Computed values

compound & space group & system & functional & remark & result & lab value \\
\hline
ordered In$_{0.5}$Ga$_{0.5}$N & P3m1 & (11-20)-oriented surface, film 8.3 angstroms in thickness & DFT (PBEsol) & - & calculated min. direct gap 0.801 eV & In0.5Ga0.5N (alloy, wurtzite, P63mc): band gap = 1.75 eV (film, 295 K, optical absorption) \\
zirconium oxide ZrO$_{2}$ & - & (001) slab, ≈8 Å thick, O → S substitution at the outermost O sites & SCAN & - & ionization potential (IP) 7.01 eV & - \\
rutile O$_{2}$W & P4$_{2}$/mnm & (001)-oriented surface, film 5.3 angstroms in thickness & DFT (PBE) & doubtful: it includes the strain energy of another functional's geometry & surface energy σ 1.27 J m⁻² & - \\
Nb2SC & Imm2 & - & DFT (PBE) & - & bulk modulus B 223 GPa & - \\
Ge$_{2}$O$_{6}$Ti & C2 & - & DFT (PBE) & - & unit cell dimension a 9.662 Å; lattice parameter b 5.107 Å; unit cell dimension c 5.875 Å; crystallographic density D$_{x}$ 3.313 g/cm³; mean nearest-neighbour (NN) spacing 1.767 Å; β (conventional cell) 91.53 degrees & - \\
MgZn3Si4N8 & P1 & - & PBE+D3(BJ) & doubtful: it includes the strain energy of another functional's geometry & mixing energy relative to MgSiN$_{2}$ and ZnSiN$_{2}$ in the Pna21 structure -1.183 meV per atom & - \\
ordered Hf$_{0.5}$Zr$_{0.5}$O$_{2}$ & I4$_{1}$/a & - & DFT (LDA) & doubtful: it includes the strain energy of another functional's geometry & E$_{form}$ -3.93 eV/atom & - \\
molybdenum germanide MoGe$_{2}$ & Pnma & (100)-oriented surface, film 6.3 angstroms in thickness & DFT (PBE) & doubtful: it includes the strain energy of another functional's geometry & surface energy σ 1.70 J m⁻² & - \\
Zn2PCl & - & sheet & DFT (LDA) & - & ionization potential (IP) 4.41 eV & - \\
ordered Ge$_{0.5}$Si$_{2.5}$N$_{4}$ & Pm & neutral point defect Vac$_\text{N}$ (site 3 of 8), supercell size: 28 atoms & SCAN & doubtful & net magnetic moment of the simulation cell (spin only) 0.500 μ_B; highest spin magnetic moment among all atomic sites 0.078 μ_B & - \\
VSe2 & P-3m1 & sheet, 3 layers & PBE+D3(BJ) & - & energy of cleavage 0.62 J m⁻² & - \\
GaSe & P-6m2 & sheet, 1 layer & HSE06@PBE & - & calculated band gap 2.85 eV & GaSe (monolayer, P-6m2): band gap = 3.5 eV (monolayer, film, scanning tunnelling spectroscopy) \\
W2MoGe2Si4 & Fmm2 & (100) surface, 9.2 Å film & DFT (PBEsol) & - & N(E) within ~0.2 eV of E$_{F}$ 0.562 states/eV per atom & - \\
ordered Ta$_{0.75}$Nb$_{0.25}$C & Pm-3m & - & DFT (r2SCAN) & - & N(E) within ~0.4 eV of E$_{F}$ 0.316 states/eV per atom; mixing energy relative to TaC and NbC in the Fm-3m structure -1.271 meV per atom & - \\
Mo$_{3}$NbSe$_{5}$Te$_{3}$ & P3m1 & - & DFT (PBE) & - & N(E) within ~0.4 eV of E$_{F}$ 0.255 states/eV per atom; highest spin magnetic moment among all atomic sites 0.000 μ_B & - \\
cadmium zinc oxide CdZn$_{2}$O$_{3}$ & P3m1 & neutral point defect Vac$_\text{O}$ (site 1 of 6), supercell size: 36 atoms & DFT (PBE) & - & mean outward displacement of first-shell atoms from the defect site -0.215 Å; largest displacement magnitude among host-lattice atoms 0.298 Å & - \\
Ge$_{2}$N$_{2}$O & Cm & point defect Cl$_\text{O}$, 1-in-6 replacement & SevenNet-l3i5 (machine-learned potential) & - & substitution energy E$_{sub}$ 2.51 eV & - \\
Ge$_{3}$Si$_{2}$Sn & P3m1 & point defect Al$_\text{Si}$ (site 2 of 2), 1-in-8 replacement & DFT (PBEsol) & - & substitution energy E$_{sub}$ 0.02 eV & - \\
BaCuFTe & P4/nmm & (100)-oriented surface, film 8.6 angstroms in thickness & MS2 & - & calculated min. direct gap 1.548 eV & bulk BaCuFTe (P4/nmm): band gap = 2.3 eV (298 K, bulk sample) \\
TiMo3CN3 & P3m1 & W substituting for Mo (site 1 of 3), 8.33% W & DFT (PBE) & - & N(E) within ~0.4 eV of E$_{F}$ 0.500 states/eV per atom & - \\
ordered Mg$_{0.5}$Zn$_{0.5}$O & P3m1 & point defect Al$_\text{Mg}$ (site 2 of 3), 11.1% Al substitution & DFT (PBEsol) & - & unit cell dimension a 3.273 Å; unit cell dimension c 15.34 Å; average nearest-neighbor distance at the 4-coordinate dopant site 1.799 Å; change in average atomic volume 0.027 % & - \\
SnGeSeTe & Cm & - & PET-OMat-S (machine-learned potential) & doubtful: the cell is unstable against strain in DFT & G$_{VRH}$ 14.09 GPa; VRH-averaged elastic modulus E 36.40 GPa; VRH Poisson's ratio 0.291; aggregate compressional wave velocity V$_{P}$ 2.880 km/s; isotropic aggregate V$_{S}$ 1.562 km/s; Debye temperature from elastic constants 169.7 K & - \\
orthorhombic PdS$_{2}$ & - & neutral point defect Vac$_\text{S}$, supercell size: 24 atoms & rev-vdW-DF2 & - & mean outward displacement of first-shell atoms from the defect site -0.122 Å; largest displacement magnitude among host-lattice atoms 0.381 Å & - \\
RbKBrI & P4/mmm & (110) surface, 14.1 Å film & DFT (PBE) & - & conduction band minimum below the vacuum level 1.77 eV & - \\
In3AsP2 & P4mm & - & RPBE+D3 & - & N(E) within ~0.4 eV of E$_{F}$ 0.382 states/eV per atom & - \\
AlBN$_{2}$ & R3m & (11-20)-oriented surface, film 11.4 angstroms in thickness & DFT (r2SCAN) & doubtful: the cells may differ in a second way, such as a distortion that only some of them made, so their differences needn't come from the stated change & surface energy σ 0.28 J m⁻² & - \\
ZnCdHg2S4 & P-42m & - & optB88-vdW & - & highest zone-center phonon frequency of the computed cell 284.1 cm-1 & - \\
AgReO4 & I41/a & (001) surface, 5.8 Å film & DFT (PBE) & - & ionization potential (IP) 7.45 eV & - \\
cubic antiperovskite ClNa$_{3}$O & - & neutral point defect Vac$_\text{O}$, supercell size: 35 atoms & HSE06@PBE & - & calculated HOMO-LUMO energy gap ΔE$_{HL}$ 1.796 eV & - \\
bcc In & - & - & PBEsol+SOC & - & calculated band gap 0.00 eV & In (phase not stated): band gap = 0 eV (a metal, no gap) \\
B$_{3}$CIr$_{6}$LuY & P-6m2 & - & revPBE & doubtful: it includes the strain energy of another functional's geometry & mixing energy relative to LuYIr$_{6}$B$_{4}$ and LuYIr$_{6}$C$_{4}$ in the P6/mmm structure -5.405 meV per atom & - \\
PbSnS2 & Amm2 & - & r²SCAN+rVV10 & - & unit cell dimension a 4.146 Å; lattice parameter b 4.101 Å; unit cell dimension c 11.64 Å & - \\